First-principles data

formula & space group & case & method & remark & result & experimental value \\
\hline
trigonal ordered Ba$_{1.5}$Ca$_{0.5}$GeO$_{4}$ & P$\bar{3}$m1, #164 & - & HSE06 & - & computed direct band gap 6.052 eV & - \\
trigonal Yb$_{2}$CN$_{2}$O$_{2}$ & P$\bar{3}$m1, #164 & - & revPBE0 & 4f levels left out & computed direct band gap 6.223 eV & - \\
C12H12S4 & P21/c & - & r2SCAN+D3(BJ) & - & average volume per atom 10 A^3/atom & volume = 10.66 Å³/atom (296 K, diffraction) \\
AgCuAl2S4 & I-42m & at 5 GPa & r2SCAN & - & average volume per atom 19 A^3/atom & - \\
kesterite Ag$_{2}$ZnSiS$_{4}$ & - & -3% biaxial strain in the (001) plane & AM05 & - & computed direct band gap 2.014 eV & unstrained Ag2ZnSiS4 (Pc): optical gap = 3.28 eV (at an unstated temperature, by diffuse reflectance spectroscopy) \\
trigonal ordered Mg$_{0.125}$Cd$_{0.5}$Zn$_{0.375}$S & P3m1, #156 & - & HSE06 & - & computed electronic band gap 2.4 eV & - \\
monoclinic Ca$_{5}$Au$_{2}$ intermetallic & C2/c, #15 & - & MACE-MPA-0 (machine-learned potential) & - & average volume per atom 32 A^3/atom & volume = 31.50 Å³/atom (diffraction) \\
tetragonal Pu$_{3}$Al intermetallic & P4mm, #99 & - & PBEsol+U & - & magnetic moment per atom 0.0 Bohr magnetons per atom & - \\
tetragonal PdAu$_{6}$Ga intermetallic & I4/mmm, #139 & - & PET-OMat-S (machine-learned potential) & without LO-TO splitting & maximum zone-center phonon frequency (no LO-TO splitting) 154 cm-1 & - \\
TaPt4S7Se3 & P3m1 & - & rev-vdW-DF2 & - & electronic DOS in a window of about ±0.4 eV centered on the Fermi energy 0.249 states/eV per atom & - \\
Na2LiSbSe4 & I-4 & on the lattice of Na2LiPSe4 & PBEsol & - & E$_{onset}$ (α = 10 μm⁻¹) 1.882 eV; reflectivity R(λ = 589 nm) 33.36 %; refractive index at a wavelength of 589 nm 3.391; Im(ñ) at 589 nm 1.036; refractive index at a wavelength of 193 nm 1.627; Im(ñ) at 193 nm 1.780 & - \\
orthorhombic ordered SrPtSi$_{0.5}$Ge$_{2.5}$ & Amm2, #38 & - & PBEsol & - & electronic DOS in a window of about ±0.2 eV centered on the Fermi energy 0.316 states/eV per atom & - \\
ZrNbC2 & P-3m1 & - & MS1 & - & average volume per atom 12 A^3/atom & - \\
hexagonal tantalum carbide TaC & P$\bar{6}$2m, #189 & -3% biaxial strain in the (10-10) plane & LAK & - & electronic DOS in a window of about ±0.2 eV centered on the Fermi energy 0.503 states/eV per atom & - \\
La2NiAl4Ge2 & I4/mmm & - & PET-OMat-S (machine-learned potential) & - & B$_{0}$ 72 GPa & - \\
tetragonal BaGe$_{2}$As$_{2}$ & P4$_{2}$mc, #105 & - & B1WC & - & computed direct band gap 1.069 eV & - \\
monoclinic RhCo$_{2}$Ni$_{8}$ intermetallic & C2/m, #12 & - & PET-OMat-S (machine-learned potential) & - & average volume per atom 11 A^3/atom & - \\
tetragonal rubidium lithium gold hydride Rb$_{2}$LiAuH$_{6}$ & I4/mmm, #139 & +1% uniaxial strain along [100], other dimensions held & PBEsol & doubtful: two programs disagree under PBEsol & conduction-band effective mass 0.77 mₑ & - \\
Mn2Mo3Pt2Ni3 & P4/mmm & -2% biaxial strain in the (110) plane & PBEsol+DMFT & - & highest long-lived on-site d-electron moment in the paramagnetic (PM) phase 3.503 μ_B; max. d-shell μ$_{inst}$ 3.671 μ_B & - \\
tetragonal neptunium boride NpB$_{6}$ & P4/mmm, #123 & - & PBEsol & - & second-order elastic constant C$_{44}$ 54.64 GPa; largest atomic spin magnetic moment 3.606 μ_B; ν$_{VRH}$ 0.265; polycrystalline longitudinal sound velocity 6.491 km s⁻¹; S-wave velocity of the polycrystalline material 3.669 km s⁻¹; θ$_{D}$ from elastic constants 573.2 K & - \\
orthorhombic ordered LiTa$_{0.5}$Nb$_{0.5}$O$_{3}$ & Imm2, #44 & - & HSE06 & - & E$_{form}$ -2.7 eV per atom & - \\
triclinic lead mercury selenide Pb$_{3}$HgSe$_{4}$ & P1, #1 & - & PET-OMAD-S (machine-learned potential) & - & average volume per atom 28 A^3/atom & - \\
rhombohedral B$_{5}$PAs$_{3}$Sb & R3m, #160 & +2% biaxial strain in the (10-10) plane & PBEsol & - & total energy per atom referenced to zero strain 11.36 meV per atom; mean in-plane stress (negative in compression) 6.311 GPa & - \\
tetragonal Ti$_{2}$Rh intermetallic & I4/mmm, #139 & +3% uniaxial strain along [001], other dimensions held & HSE06 & - & computed electronic band gap 0.0 eV & unstrained Ti2Rh (phase not stated): band gap = 0 eV (a metal, no gap) \\
rhombohedral zinc hafnium oxide ZnHfO$_{3}$ & R3c, #161 & - & r2SCAN & - & average volume per atom 12 A^3/atom & - \\
HfZrB4 & P6/mmm & -3% biaxial strain in the (10-10) plane, other dimensions held & OFR2 & - & computed electronic band gap 0.0 eV & - \\
cubic CsRbNaYCl$_{6}$ & F$\bar{4}$3m, #216 & -2.4% biaxial strain in the (001) plane & PBEsol & - & conduction-band effective mass 1.27 mₑ & - \\
monoclinic TaNb$_{2}$Mo$_{3}$ intermetallic & P2/m, #10 & -1.5% biaxial strain in the (001) plane & PBEsol & - & average volume per atom 16 A^3/atom & - \\
tetragonal ordered Cs$_{0.5}$Rb$_{0.5}$MgSb$_{0.75}$As$_{0.25}$ & I4mm, #107 & on the lattice of Cs2K2Mg4Sb3As & MVS & - & directional harmonic mean hole mass ⟨1/m$_{h}$*⟩⁻¹ 0.609 mₑ & - \\
tetragonal Ag$_{5}$Li$_{3}$ intermetallic & P4/mmm, #123 & at 12 GPa & optB88-vdW & - & electronic DOS in a window of about ±0.2 eV centered on the Fermi energy 0.318 states/eV per atom & - \\
monoclinic Mg$_{2}$SOCl$_{2}$ & C2, #5 & - & r2SCAN+D3(BJ) & doubtful & directional harmonic mean hole mass ⟨1/m$_{h}$*⟩⁻¹ 1.269 mₑ & - \\
SnSiO4 & Pmma & - & OFR2 & - & average volume per atom 22 A^3/atom & - \\